{"formula": "tetragonal AlCo2Ti", "sg": "#123", "measured": "AlCo2Ti (Fm-3m): ordered moment = 0.35 μB (for Co)", "xc": "PBE", "electronic density of states near the Fermi level (within about 0.2 eV) [states/eV per atom]": 0.559, "avg. Fermi velocity v_F [10⁵ m/s]": 2.986, "near-E_F spin polarization [%]": 34.32, "maximum atom-resolved spin moment [μ_B]": 0.489}
{"formula": "copper", "measured": "bulk modulus = 142 GPa (fcc)", "xc": "EAM (force field)", "incompressibility [GPa]": 138}
{"formula": "hexagonal Mg2Pt", "sg": "#180", "xc": "PBEsol", "V/N [Å³ per atom]": 18.6}
{"formula": "cubic titanium disilicide", "sg": "#225", "xc": "PBE", "remark": "without LO-TO splitting", "highest-frequency Γ mode without LO–TO splitting [cm⁻¹]": 294}
{"formula": "monoclinic B4Ta3V", "sg": "#6", "xc": "PBEsol", "calculated band-gap energy [eV]": 0.00}
{"formula": "orthorhombic VW2", "sg": "#69", "case": "-1.6% (001) biaxial strain", "xc": "RPBE", "calculated band-gap energy [eV]": 0.00}
{"formula": "L21 Co2FeGa", "xc": "PBEsol", "θ_D^el [K]": 488.8}
{"formula": "rhombohedral ordered Si0.5Ge0.5", "sg": "#160", "case": "+1.6% (0001) biaxial strain", "xc": "PBEsol", "ε_⊥ (normal to the (0001) plane) [%]": -0.657}
{"formula": "monoclinic BiCo2Mn5O12", "sg": "#12", "xc": "PBE+U", "lattice parameter a [angstrom]": 10.60, "length of lattice vector b [angstrom]": 7.452, "c-axis length [angstrom]": 7.512, "interaxial angle β in the conventional cell [deg]": 134.8}
{"formula": "GeBi2Te4", "case": "sheet", "xc": "PBEsol", "calculated minimum direct band gap [eV]": 0.648}
{"formula": "orthorhombic Fe2MnNi6Pt3", "sg": "#25", "xc": "PBEsol", "V/N [Å³ per atom]": 12.0}
{"formula": "fcc columbium", "measured": "Nb (Im-3m): volume = 18.07 Å³/atom (diffraction)", "xc": "PBE", "V/N [Å³ per atom]": 18.7}
{"formula": "orthorhombic NbRu4Ti2W", "sg": "#47", "xc": "r²SCAN", "electronic density of states near the Fermi level (within about 0.2 eV) [states/eV per atom]": 0.783}
{"formula": "Mn3Ge", "sg": "Pm-3m", "xc": "PET-OMat-S (machine-learned potential)", "V/N [Å³ per atom]": 12.2}
{"formula": "cubic perovskite BaNbO3", "sg": "#221", "case": "ε_biax = -3% in the (001) plane, all other strains zero", "xc": "PBEsol", "calculated band-gap energy [eV]": 0.00}
{"formula": "B2 RuTi", "xc": "PBE", "ν_H": 0.285, "v_L (polycrystal) [km s⁻¹]": 6.516, "speed of sound (shear waves, polycrystal) [km s⁻¹]": 3.576, "θ_D^el [K]": 485.4}
{"formula": "orthorhombic ditantalum pentoxide", "sg": "#65", "xc": "PBE", "remark": "doubtful: it includes the strain energy of another functional's geometry", "structural energy difference relative to the Pbam form [meV per atom]": -59.44}
{"formula": "orthorhombic Cd2MgS3", "sg": "#44", "case": "lattice fixed to that of MgCd2Se3", "xc": "PBEsol+D3(BJ)", "calculated band-gap energy [eV]": 1.28}
{"formula": "hexagonal iron ditelluride", "sg": "#194", "xc": "SevenNet-0 (machine-learned potential)", "remark": "doubtful: it includes the strain energy of another functional's geometry", "structural energy difference relative to the Pnnm form [meV per atom]": 146.1}
{"formula": "monoclinic O5TaV", "sg": "#11", "case": "ε_biax = +2.4% in the (001) plane, all other strains zero", "xc": "PBE", "effective mass of electrons [m₀]": 2.79}
{"formula": "orthorhombic AlBr8Mg2Tl", "sg": "#65", "xc": "PBE+D4", "directionally averaged hole effective mass (harmonic mean) [m₀]": 0.527}
{"formula": "rhombohedral Al2AsLaO6", "sg": "#155", "xc": "r²SCAN", "heat of formation [eV per atom]": -2.76}
{"formula": "beta-trigermanium tetranitride", "measured": "Ge3N4 (phase not stated): formation enthalpy = -61.9 kJ/mol (298 K)", "xc": "PBE", "remark": "doubtful", "heat of formation [eV per atom]": 0.01}
{"formula": "tetragonal KMnP", "sg": "#129", "case": "+3% (001) biaxial strain", "measured": "unstrained KMnP (P4/nmm): ordered moment = 3.96 μB (powder, for Mn, 12 K, neutron diffraction)", "xc": "LDA", "remark": "not the ground state", "electronic density of states near the Fermi level (within about 0.2 eV) [states/eV per atom]": 0.923, "near-E_F spin polarization [%]": -56.63, "maximum atom-resolved spin moment [μ_B]": 1.660}